DFT results

[MS2] hieratite (potassium fluorosilicate): calculated electronic band gap = 8.09 eV [lab value: optical gap = 9.6 eV (powder, 7.3 K, exciton peak in synchrotron VUV luminescence excitation spectrum)]
[GGA-PBEsol] GeScInSe4 (space group I-4m2), -3% uniaxial strain along [001]: calculated electronic band gap = 0.00 eV
[GGA-PBE] Sb4 Sn3 (space group P63/m): calculated electronic band gap = 0.00 eV
[B3LYP] wurtzite mercury telluride, started as wurtzite: calculated electronic band gap = 0.50 eV [lab value: HgTe (zincblende, F-43m): band gap = 0.0 eV (298 K, zero-gap, direct)]
[B3LYP] ordered In0.5Ga0.5P0.5Sb0.5 (space group R3m), -1% biaxial strain in the (0001) plane: calculated electronic band gap = 0.00 eV
[PBEsol0] AgCu3O2 (space group Cmce): calculated electronic band gap = 2.55 eV
[PBEsol0] In1 Mg2 O6 V1 (space group Cc): calculated electronic band gap = 4.28 eV
[r2SCAN+D3(BJ)-ATM] Ruddlesden-Popper Ba3Zr2S7 (space group I4/mmm), -2.4% biaxial strain in the (001) plane: calculated electronic band gap = 0.79 eV [lab value: unstrained Ba3Zr2S7 (P42/mnm): band gap = 1.28 eV (single crystal, 295 K, photoluminescence peak)]
[GW (G₀W₀@PBE)] NaNbS2 (space group P63/mmc): calculated electronic band gap = 0.98 eV
[LDA] Mo1 N3 Zr2 (space group P-3m1), -1.6% uniaxial strain along [0001]: calculated electronic band gap = 0.00 eV
[WC] Cu2 Hf1 O4 V1 (space group P4/mmm): calculated electronic band gap = 0.00 eV
[rVV10] Au5 Br4 H1 (space group I4/mmm): calculated electronic band gap = 0.00 eV
[RPBE] L12 Pt3Zn (space group Pm-3m): calculated electronic band gap = 0.00 eV
[HSE06@PBE] GeSi3O8 (space group Imm2): calculated electronic band gap = 5.57 eV
[HSE06@PBE] magnesium silicide (Mg2Si) (space group Fm-3m): calculated electronic band gap = 0.60 eV [lab value: band gap = 0.78 eV (optical indirect gap)]
[optB88-vdW] NbNi9Al2 (space group P4/mmm), -0.75% uniaxial strain along [100]: calculated electronic band gap = 0.00 eV
[GGA-PBE] Sr2HfRuO6 (space group C2/m): calculated electronic band gap = 0.00 eV
[GGA-PBEsol] ordered Mg0.4Zn0.6O (space group Cm), +1.5% shear strain between [010] and [001]: calculated electronic band gap = 1.49 eV [lab value: Mg0.4Zn0.6O (alloy, wurtzite, P63mc): optical gap = 4.35 eV (film, 298 K, approximate, excitonic absorption edge, barrier layers, optical transmittance)]
[HSE] O8 Si3 Ti1 (space group I-42d), I-4 order: calculated electronic band gap = 6.01 eV
[LDA (VWN)] Fe8Co7Ni (space group P4/mmm), at 6 GPa: calculated electronic band gap = 0.00 eV
[rev-vdW-DF2] Mo1 S1 Se1 (space group P-6m2), +4.5% shear strain between [1-100] and [0001]: calculated electronic band gap = 0.65 eV [lab value: Mo1 S1 Se1 (P3m1): optical gap = 1.78 eV (film, 1 layer, 0 K, photoluminescence of the neutral exciton)]
[TPSS] ordered Ta0.25Nb0.75C (space group Pmmm): calculated electronic band gap = 0.00 eV
[LDA] Al2 C4 W3 Zr3 (space group P3m1): calculated electronic band gap = 0.00 eV
[PBE0@PBE] rutile-type zirconium dioxide: calculated electronic band gap = 6.27 eV [lab value: ZrO2 (phase not stated): band gap = 5.8 eV (indirect)]